Computed values

SrCrSi3O9 in Cc by PBE+U -> lattice constant a 11.36 Å, lattice constant b 6.536 Å, lattice constant c 9.825 Å, β of the conventional cell 90.60 °
AuIn in Cmmm, 6 GPa by DFT (PBE) -> lattice constant a 5.227 Å, lattice constant b 5.229 Å, lattice constant c 2.910 Å, density 13.02 g/cm³, mean distance to the nearest neighbour 2.910 Å, shortest distance from Au to its first shell of neighbours 2.910 Å
ordered Ba₀.₅Ca₀.₅Mg₂P₂ in P2/m, (100)-plane biaxial strain: +3% by DFT (r2SCAN) -> lattice constant a 7.185 Å, lattice constant b 4.424 Å, lattice constant c 7.679 Å, density 2.711 g/cm³, mean distance to the nearest neighbour 2.710 Å, shortest distance from Ba to its first shell of neighbours 3.222 Å
NbVN2 in P3m1 by DFT (PBE) -> lattice constant a 3.107 Å, lattice constant c 5.722 Å, density 5.966 g/cm³, mean distance to the nearest neighbour 1.910 Å, shortest distance from V to its first shell of neighbours 1.842 Å, longest distance from V to its first shell of neighbours 1.941 Å
FeB in Pnma, (001)-plane biaxial strain: -1.5% by DFT (PBEsol) -> lattice constant a 5.235 Å, lattice constant b 2.897 Å, lattice constant c 4.009 Å, density 7.282 g/cm³, mean distance to the nearest neighbour 1.936 Å, shortest distance from B to its first shell of neighbours 1.781 Å [expt.: FeB (Pnma): a = 5.502, b = 2.948, c = 4.06 Å (300 K, diffraction, on the paper's own axes); unstrained FeB (Pnma): density = 6.75 g/cm³]
In₂Ga₃YN₆ in P3m1, (0001)-plane biaxial strain: +0.75% by DFT (PBEsol) -> lattice constant a 3.419 Å, lattice constant c 16.49 Å, density 6.085 g/cm³, mean distance to the nearest neighbour 2.008 Å, shortest distance from Y to its first shell of neighbours 2.150 Å, longest distance from Y to its first shell of neighbours 2.291 Å
wolframite-type ZnWO₄, (100)-plane biaxial strain: +2% by DFT (PBE) -> lattice constant a 4.655 Å, lattice constant b 5.935 Å, lattice constant c 5.078 Å, density 7.416 g/cm³, mean distance to the nearest neighbour 1.899 Å, shortest distance from W to its first shell of neighbours 1.815 Å [expt.: ZnWO4 (P2/c): a = 4.698, b = 5.722, c = 4.928 Å (powder XRD, on the paper's own axes); unstrained ZnWO4 (P2/c): density = 7.87 g/cm³]
Cu6AlGe in Pmm2, +2% biaxial strain in the (100) plane by DFT (PBEsol) -> lattice constant a 4.100 Å, lattice constant b 5.274 Å, lattice constant c 4.581 Å, density 8.063 g/cm³, mean distance to the nearest neighbour 2.547 Å, shortest distance from Cu to its first shell of neighbours 2.541 Å
MoVTe₄ in P6̄m2 by rev-vdW-DF2 -> lattice constant a 3.559 Å, lattice constant c 13.78 Å, density 7.223 g/cm³, mean distance to the nearest neighbour 2.716 Å, shortest distance from Te to its first shell of neighbours 2.698 Å, longest distance from Te to its first shell of neighbours 2.735 Å
MgBi₂TiO₆ in R3̄, (0001)-plane biaxial strain: +3% by DFT (PBEsol) -> lattice constant a 5.805 Å, lattice constant c 13.16 Å, density 7.604 g/cm³, mean distance to the nearest neighbour 2.076 Å, shortest distance from Ti to its first shell of neighbours 1.979 Å, longest distance from Ti to its first shell of neighbours 1.979 Å
LuYAl2O6 in P4/mmm by DFT (PBE) -> lattice constant a 5.217 Å, lattice constant c 3.688 Å, density 6.845 g/cm³, mean distance to the nearest neighbour 1.996 Å
Cd₇S₅Se₂ in R3m, uniaxially strained by +2% along [11̄00] by DFT (PBEsol) -> lattice constant a 4.227 Å, lattice constant c 71.32 Å, density 5.064 g/cm³, mean distance to the nearest neighbour 2.548 Å, shortest distance from S to its first shell of neighbours 2.523 Å, longest distance from S to its first shell of neighbours 2.551 Å
SnSi₅ in P2₁/m, (001)-plane biaxial strain: +2% by DFT (r2SCAN) -> lattice constant a 5.737 Å, lattice constant b 4.050 Å, lattice constant c 11.84 Å, density 3.129 g/cm³, mean distance to the nearest neighbour 2.399 Å, shortest distance from Si to its first shell of neighbours 2.350 Å
ordered PbZr₀.₅Ti₀.₅O₃ in Amm2 by DFT (PBE) -> lattice constant a 4.026 Å, lattice constant b 8.028 Å, lattice constant c 8.881 Å, density 7.514 g/cm³, mean distance to the nearest neighbour 2.039 Å
MnRuPt₃Ni₃ in P4mm, (001)-plane biaxial strain: +2% by DFT (PBE) -> lattice constant a 3.913 Å, lattice constant c 7.165 Å, density 13.89 g/cm³, mean distance to the nearest neighbour 2.587 Å, shortest distance from Ru to its first shell of neighbours 2.588 Å, longest distance from Ru to its first shell of neighbours 2.809 Å
VWO₅ in Pmn2₁, (001)-plane biaxial strain: +1.2% by DFT (r2SCAN) -> lattice constant a 3.844 Å, lattice constant b 3.961 Å, lattice constant c 12.04 Å, density 5.700 g/cm³, mean distance to the nearest neighbour 1.788 Å, shortest distance from W to its first shell of neighbours 1.754 Å
As₄P₃Br₃, two-dimensional structure by DFT (PBE) -> lattice constant a 3.650 Å, lattice constant b 24.69 Å, mean distance to the nearest neighbour 2.506 Å, height between the outermost atoms 4.263 Å, shortest distance from Br to its first shell of neighbours 2.662 Å, longest distance from Br to its first shell of neighbours 2.825 Å
beta-LaSc3B4O12 in R32 by DFT (PBE) -> lattice constant a 9.888 Å, lattice constant c 8.054 Å, density 3.719 g/cm³, mean distance to the nearest neighbour 1.543 Å [expt.: LaSc3B4O12 (phase not stated): density = 3.8 g/cm³ (single crystal)]
ordered GaAs₀.₆Sb₀.₄ in R3m by DFT (PBE) -> lattice constant a 4.204 Å, lattice constant c 51.47 Å, density 5.167 g/cm³, mean distance to the nearest neighbour 2.528 Å
Fe in Fm3̄m by DFT (PBEsol) (remark: doubtful) -> lattice constant a 3.420 Å, density 9.277 g/cm³, mean distance to the nearest neighbour 2.418 Å [expt.: a = 3.59 Å (fcc, metastable fcc phase); Fe (cubic): density = 7.86 g/cm³ (293 K)]
HfMoPb₂S₄ in P6̄m2, uniaxially strained by +4.5% along [11̄00] by rev-vdW-DF2 -> lattice constant a 3.489 Å, lattice constant c 17.94 Å, density 7.374 g/cm³, mean distance to the nearest neighbour 2.571 Å, shortest distance from Hf to its first shell of neighbours 2.536 Å, longest distance from Hf to its first shell of neighbours 2.559 Å
Mn₂SbBi in Amm2 by DFT (PBE) -> lattice constant a 4.150 Å, lattice constant b 3.816 Å, lattice constant c 10.34 Å
CrRe₇Ge₁₄ in Cm by DFT (PBE) -> lattice constant a 24.18 Å, lattice constant b 3.279 Å, lattice constant c 8.627 Å, β of the conventional cell 93.00 °
Al₂NP in P6̄m2, 4 GPa by PBE+D3(BJ) -> lattice constant a 3.640 Å, lattice constant c 5.267 Å, density 2.719 g/cm³, mean distance to the nearest neighbour 2.101 Å, shortest distance from P to its first shell of neighbours 2.101 Å, longest distance from P to its first shell of neighbours 2.101 Å